{"compound": "D022 NbAl3", "system": "uniaxial ε_[110] = +2%, ε_⊥ = 0", "method": "GGA-PBEsol", "remark": "without LO-TO splitting", "highest zone-center phonon frequency [cm⁻¹]": 360}
{"compound": "rocksalt CaS", "method": "GGA-PBEsol", "remark": "without LO-TO splitting", "highest zone-center phonon frequency [cm⁻¹]": 230, "lab value": "highest zone-centre phonon 229 cm⁻¹ (single crystal, infrared reflection)"}
{"compound": "rock-salt YS", "space_group": "Fm-3m", "method": "BLYP", "remark": "without LO-TO splitting", "highest zone-center phonon frequency [cm⁻¹]": 259}
{"compound": "Si2N2O", "space_group": "Cmc21", "system": "at 6 GPa", "method": "GGA-PBEsol", "remark": "without LO-TO splitting", "highest zone-center phonon frequency [cm⁻¹]": 1069}
{"compound": "zincblende ZnS", "space_group": "F-43m, no. 216", "system": "+1.5% (001) biaxial strain", "method": "GGA-PBEsol", "remark": "without LO-TO splitting", "highest zone-center phonon frequency [cm⁻¹]": 276, "lab value": "unstrained ZnS (F-43m): highest zone-centre phonon 277 cm⁻¹ (Raman scattering at room temperature)"}
{"compound": "RuAl", "space_group": "Pm-3m, no. 221", "system": "at the lattice parameters of RuSi", "method": "r²SCAN", "remark": "without LO-TO splitting", "highest zone-center phonon frequency [cm⁻¹]": 367}
{"compound": "CdPbO3", "space_group": "R-3c, no. 167", "method": "MACE-MPA-0 (machine-learned potential)", "remark": "without LO-TO splitting", "highest zone-center phonon frequency [cm⁻¹]": 530}
{"compound": "AuGa", "space_group": "P2_13, no. 198", "method": "GGA-PBEsol", "remark": "without LO-TO splitting", "highest zone-center phonon frequency [cm⁻¹]": 165}
{"compound": "AlB2-type ScB2", "method": "PET-OMAD-S (machine-learned potential)", "remark": "without LO-TO splitting", "highest zone-center phonon frequency [cm⁻¹]": 767}
{"compound": "TiSiC2", "space_group": "R3m, no. 160", "method": "GGA-PBEsol", "remark": "without LO-TO splitting", "highest zone-center phonon frequency [cm⁻¹]": 754}
{"compound": "Ga2AlP3", "space_group": "I-4m2, no. 119", "method": "GGA-PBEsol", "remark": "without LO-TO splitting", "highest zone-center phonon frequency [cm⁻¹]": 445}
{"compound": "rocksalt PbSe", "space_group": "Fm-3m, no. 225", "method": "GGA-PBEsol", "remark": "without LO-TO splitting", "highest zone-center phonon frequency [cm⁻¹]": 49, "lab value": "zone-centre TO phonon 44 cm⁻¹ (NaCl type, 77 K)"}
{"compound": "Cu2Sb", "space_group": "P4/nmm", "method": "PET-OMAD-S (machine-learned potential)", "remark": "without LO-TO splitting", "highest zone-center phonon frequency [cm⁻¹]": 192}
{"compound": "GaSb", "method": "GGA-PBEsol", "remark": "without LO-TO splitting", "highest zone-center phonon frequency [cm⁻¹]": 220, "lab value": "highest zone-centre phonon 225.6 cm⁻¹ (zinc blende, Raman scattering)"}
{"compound": "TaMo3N4", "space_group": "P-6m2, no. 187", "method": "r²SCAN", "remark": "without LO-TO splitting", "highest zone-center phonon frequency [cm⁻¹]": 628}
{"compound": "K2NiF4-type Ba2SnO4", "system": "ε_[001] = +0.8%, uniaxial", "method": "GGA-PBEsol", "remark": "without LO-TO splitting", "highest zone-center phonon frequency [cm⁻¹]": 613}